DFT results

[DFT-HSE06] CsSrH₂F in P4/mmm: calculated minimum direct energy gap = 3.773 eV
[B3LYP] In4AlP5 in Imm2, on the lattice of In4AlAs5: calculated minimum direct energy gap = 1.307 eV [experiment: Al0.2In0.8P (P63mc): band gap 1.8 eV (nanostructure, 300 K, broad cathodoluminescence peak assigned to the shell)]
[DD-r²SCANH] Zn₃Ga₂Se₆ in R3, uniaxial strain ε = +1% along [0001]: calculated minimum direct energy gap = 2.610 eV
[B1WC] Al5P2As2Sb in R3m: calculated minimum direct energy gap = 1.549 eV